Cu2Ti in #194 by r2SCAN → mean density of states in a window of roughly ±0.4 eV centred on E_F 0.751 states/eV per atom, spin polarization around the Fermi energy 17.82 %, largest atomic spin magnetic moment 1.273 Bohr magnetons
MgHgZn2S4 in R3m, (11-20) surface, 3.9 Å film by PBEsol → electron affinity 3.63 eV
Al4CuNi2 in #166 by HSE06 → theoretical electronic band gap 0.00 eV
Hg2ZnSe3 in P3m1, (11-20) surface, 10.5 Å film by r2SCAN → γ_surf 0.21 J/m^2
Pd4Te in #114 by MACE-MPA-0 (machine-learned potential) → E_f -0.18 eV/atom
Pt3Rh (11-20) surface in #166, 5.5 Å film by HSE06 → mean density of states in a window of roughly ±0.2 eV centred on E_F 0.924 states/eV per atom
Ag2CaSr in #51, neutral calcium-site vacancy (V_Ca), 32-atom cell by LDA → mean density of states in a window of roughly ±0.4 eV centred on E_F 0.534 states/eV per atom
Al3Fe4Hf4InIr2Rh2 in #42 by HSE06 → theoretical electronic band gap 0.93 eV
Mg2IrSi2 in P4/mbm, (100) surface, 12.4 Å film by r²SCAN+SOC → γ_surf 1.74 J/m^2
NTi3Zn in #221, neutral boron interstitial (B_i), 35-atom cell, from the pure elements by PBEsol → defect formation energy 0.40 eV
CuGe3Pt4Y2 in #115, neutral native platinum interstitial (Pt_i), 30-atom cell, from the pure elements by LDA (remark: doubtful: it includes the strain energy of another functional's geometry) → defect formation energy 0.44 eV
O6Ra2SnZr in #225, neutral radium antisite on the zirconium site (Ra_Zr), 40-atom cell, from the pure elements by PBEsol (remark: doubtful) → defect formation energy 10.85 eV
TiIrGe in Pnma, (001) surface, 11.0 Å film by HSE06 → theoretical electronic band gap 0.00 eV [lab value: bulk TiIrGe (Pnma): band gap 0 eV (a metal, no gap)]
CsRbNa4AsP in C2 by HSE06 → E_mix (ref. CsRbNa4As2 and CsRbNa4P2, both Pmm2) 0.326 meV/atom
vanadyl dibromide in #71, two-dimensional (2D) nanosheet, 2 layers by LDA → cleavage energy E_cl 0.19 J/m^2
K6Na6Bi3Sb in Cm by PET-OMat-S (machine-learned potential) → E_f -0.38 eV/atom
anatase (titania), hydrogen incorporated on the oxygen sublattice (H_O), 12.5% H by HSE06 → theoretical width of the largest electronic gap close to E_F 2.957 eV, theoretical occupied-unoccupied gap 0.000 eV, total spin magnetic moment of the cell 0.999 Bohr magnetons, largest atomic spin magnetic moment 0.387 Bohr magnetons [lab value: undoped TiO2 (anatase, I41/amd): band gap 3.2 eV]
Cu2HgIn2S5 in Cm, (010) surface, 5.9 Å film by PBEsol → ionization potential (IP) 4.83 eV
RuSeTe (001) surface in #198, 12.3 Å film by PBEsol → electron affinity 4.51 eV
AsIrZr in #189 by PET-MAD-S 1.6 (machine-learned potential) → Hill shear modulus 61.65 GPa, Hill-averaged Young's modulus 164.9 GPa, c11 266.2 GPa, c12 135.6 GPa, c13 130.2 GPa, c33 210.9 GPa
Mg2CdSe3 in Cc, (010) surface, 12.7 Å film by TASK → ionization potential (IP) 6.54 eV
CdS3Zn2 in #44, neutral sulfur-site vacancy (V_S) (next to 1 Cd and 3 Zn), 30-atom cell, from the pure elements by vdW-DF-cx (remark: doubtful: it includes the strain energy of another functional's geometry) → defect formation energy 3.56 eV
La4O12Ti3 in #148, scandium incorporated on the titanium sublattice (Sc_Ti) (site 2 of 2), 1 in 6 by HSE06 → theoretical width of the largest electronic gap close to E_F 4.095 eV, theoretical occupied-unoccupied gap 0.000 eV, total spin magnetic moment of the cell 1 Bohr magnetons, largest atomic spin magnetic moment 0.268 Bohr magnetons [lab value: undoped La4O12Ti3 (R-3): band gap 3.9 eV (powder, diffuse reflectance)]
BaCaZn2Ga2 in P-3m1, Cd substituting for Ga, 1 in 8 by r2SCAN → ΔE_sub 0.45 eV
O8Ta2Zn3 in #15, zirconium incorporated on the tantalum sublattice (Zr_Ta), 1 in 4 by r2SCAN → theoretical width of the largest electronic gap close to E_F 4.153 eV, theoretical occupied-unoccupied gap 0.000 eV [lab value: undoped O8Ta2Zn3 (C2/c): band gap 4.5 eV (powder, UV-Vis diffuse reflectance)]
Ge4Li4Lu3Pt4Y in #215 by PBEsol → atomic volume 16.3 Å³/atom
AgAl in R-3m, Cd substituting for Al (next to 3 Ag and 9 Al), 1 in 16 by HSE06 → mean density of states in a window of roughly ±0.4 eV centred on E_F 0.250 states/eV per atom
BaPt3 in #166 by r²SCAN+SOC → theoretical electronic band gap 0.00 eV
Cu3Ga2Y in #65, zinc incorporated on the copper sublattice (Zn_Cu) (8-fold site), 1 in 18 by r2SCAN → mean density of states in a window of roughly ±0.4 eV centred on E_F 0.333 states/eV per atom
B4CrFeNb4 in #83 by MACE-MPA-0 (machine-learned potential) → v_t (polycrystal) 4.570 km s⁻¹, Θ_D (elastic) 672.5 K
AgF6NaTl2 in #146, oxygen incorporated on the fluorine sublattice (O_F) (2-fold site), 1 in 18 by HSE06 → ΔE_sub 3.16 eV
Cu5Ta in #123 by r²SCAN+SOC → mean density of states in a window of roughly ±0.2 eV centred on E_F 0.499 states/eV per atom